compound  space group  case  theory  result
orthorhombic Be5Si2N6  P2_12_12  -  MPB, on r2SCAN with the gap of HSE06  short-wavelength limit of anomalous group-velocity dispersion in a waveguide 477 nm
orthorhombic Bi2TeS2  Pnma  -  Meep, on r2SCAN with the gap of HSE06  wire-grid extinction ratio (ER) at λ = 365 nm 47.7 dB; TM transmittance of the wire-grid polarizer at 365 nm 60 %
monoclinic Hf2O3Se  P2_1  gap: HSE06, wavelength: 589, thickness: 500  r2SCAN+rVV10 with independent particles and HSE06's gap, at long wavelengths  n(0) (IPA) 2.38; independent-particle birefringence Δn in the long-wavelength limit 0.099
Li5MgHf18N24  P-3m1  -  DFT-r2SCAN  atomic volume 11.1 A^3/atom
KNaSrHgSbAs  Pmc21  -  DFT-r2SCAN  B0 22 GPa
trigonal BiSn3Te2  P-3m1  -  r2SCAN+rVV10  magnetic moment 0.00 Bohr magnetons per atom
rhombohedral Ti3Bi  R-3c  -  DFT-PBEsol  atomic volume 18.0 A^3/atom
trigonal GdSbSiO6  P312  -  DFT-r2SCAN  B0 177 GPa
orthorhombic InWO4  Pnma  -  DFT-r2SCAN  crystal density 6.00 g cm⁻³; formation energy ΔEcp relative to the most competing phases 47 meV per atom; atomization energy per atom 5.66 eV per atom
tetragonal HgGa2SiP4  I-42m  temperature: 300, grain: 50  DFT-HSE06  lattice thermal conductivity (LTC) along the highest-LTC direction, HSE06-BTE, 300 K 15.57 W/mK; average isotopically pure lattice thermal conductivity at room temperature (BTE, HSE06) 15.03 W/mK; fraction of the scattering of heat-carrying phonons arising from four-phonon (4ph) processes in an HSE06 Boltzmann transport calculation at room temperature 16.7 %; κ-weighted median phonon MFP (HSE06, BTE, 300 K) 403.2 nm; 300 K lattice thermal conductivity (LTC) along a from the Peierls–Boltzmann equation using HSE06 15.57 W/mK; lattice thermal conductivity κb at room temperature from HSE06 BTE calculations 15.57 W/mK
trigonal Ge2TeO6  P-31m  gap: G0W0  the Bethe-Salpeter equation (on r2SCAN's bands, from G0W0's gap)  theoretical first bright exciton energy (based on the G0W0 gap) 3.35 eV
Mn2ZnAl6Sb6Te3  R3  pH: 7  a Pourbaix diagram (r2SCAN+rVV10, with tabulated energies of ions and oxides)  Gibbs free energy relative to the stable Pourbaix phases at 1.23 V and pH 7 5.39 eV per atom; mole fraction of constituent elements other than O and H leached or evolved as gas at 1.23 V, pH 7 17 %; V(O-containing solid products)/V(parent) at pH 7, E = 1.23 V 1.0